DFT results

Within WC, L12-ordered CoPd3 (P = 4 GPa) (remark: doubtful: it includes the strain energy of another functional's geometry) is found to have a relative enthalpy ΔH vs. the P4/mmm polymorph of -68.13 meV per atom. rhombohedral aluminum fluoride ([1-100], [11-20] shear strain component = +1.5%) was studied in DFT (PBEsol), where its strain-induced change in total energy equals 0.585 meV per atom and its shearing stress equals 1.136 GPa. Within DFT (PBE), CoFe in No. 12 is found to have a min. Co–1NN distance of 2.429 angstrom and a maximum first-shell Co–neighbour separation r_max of 2.480 angstrom. MnP-type iron monophosphide (ε_biax = +4.5% in the (001) plane) was studied in DFT (PBEsol), where its net magnetization equals 0.0 Bohr magnetons per atom. Within rVV10, WTaTe4 in No. 164 is found to have a DOS within ~0.4 eV of EF of 0.435 states/eV per atom, a VRH shear modulus G of 23.93 GPa, a Young's modulus (Voigt–Reuss–Hill average) of 59.64 GPa, a single-crystal elastic constant C11 of 107.9 GPa, a single-crystal elastic constant C12 of 31.32 GPa and a single-crystal elastic constant C13 of 13.51 GPa. Experiment gives BaB6 (Pm-3m) a density of 4.36 g/cm³ (cubic, 289 K) and a = 4.269 Å (simple cubic CsCl structure). Within DFT (PBEsol), BaB6 in Pm-3m is found to have a ρ_calc of 4.382 g cm⁻³, a mean NN distance of 1.938 angstrom, a unit cell dimension a of 4.247 angstrom and a Ba-site bond length averaged over the 24 nearest neighbours of 3.127 angstrom. Cu7Ga in No. 10 was studied in AM05, where its average volume per atom equals 12 A^3/atom. VTiNbO6 in No. 8 was studied in revPBE (remark: doubtful: it includes the strain energy of another functional's geometry), where its formation enthalpy equals -2.5 eV/atom. Within optB88-vdW, WTaS2Se2 in P-6m2 is found to have an average volume per atom of 21 A^3/atom. Within PET-OMAD-S (machine-learned potential), Y2ScInN4 in Cm is found to have a formation enthalpy of -1.4 eV/atom. GeSiN2O in No. 4 (ε_biax = -0.75% in the (010) plane) was studied in HSE06@PBE, where its computed lowest direct band-gap energy E_dir equals 5.535 eV. Within DFT (PBE), a two-dimensional structure of copper(II) fluoride (biaxial strain ε∥ = -1.2%) is found to have an electron affinity χ of 6.9 eV. Within rVV10, VAsCl in Amm2 is found to have a net magnetization of 0.0 Bohr magnetons per atom. In experiments on MgZn2O3 (alloy, P63mc), the band gap is 3.99 eV (film, optical transmission). Within DFT (PBEsol), MgZn2O3 in No. 156 is found to have a computed lowest direct band-gap energy E_dir of 1.127 eV. ordered Sn0.5Si0.5C in No. 186 was studied in PBE+D3, where its bulk modulus B equals 158 GPa. Within DFT (PBEsol), LiScZr2 in No. 25 (P = 6 GPa) is found to have a unit cell dimension a of 3.049 angstrom, a b lattice parameter of 5.189 angstrom, a lattice parameter c of 4.945 angstrom, a ρ_calc of 4.973 g cm⁻³, a mean NN distance of 2.879 angstrom and a Sc-site bond length averaged over the 12 nearest neighbours of 3.041 angstrom. CdCl2-type nickel chloride (ε_biax = -4.5% in the (0001) plane) was studied in PBE+D3(BJ), where its out-of-plane strain normal to (0001) equals 3.114 %. Within DFT (r2SCAN), CaLaLi4Ge4 in No. 12 (remark: doubtful: it includes the strain energy of another functional's geometry) is found to have a formation enthalpy of -0.6 eV/atom. Cd3CoC4O12 in No. 148 was studied in PBE+U, where its formation enthalpy equals -1.7 eV/atom. Sc2AlN3 in P-3m1 was studied in DFT (PBE), where its computed lowest direct band-gap energy E_dir equals 1.848 eV. In experiments on unstrained ScAlO3 (Pnma), the volume is 9.30 Å³/atom (diffraction). Within PET-OMat-S+D3(BJ) (machine-learned potential), scandium aluminate in No. 12 (uniaxial strain ε = -1.5% along [100]) is found to have an average volume per atom of 11 A^3/atom. MgLa2O4 in No. 139 (uniaxial strain ε = +2.4% along [110]) was studied in SevenNet-0 (machine-learned potential), where its average volume per atom equals 14 A^3/atom. Pb7SiC8 in No. 156 was studied in WC, where its DOS within ~0.4 eV of EF equals 0.216 states/eV per atom. Within DFT (PBE), CoNi3Pt8 in No. 221 is found to have a net magnetization of 0.7 Bohr magnetons per atom.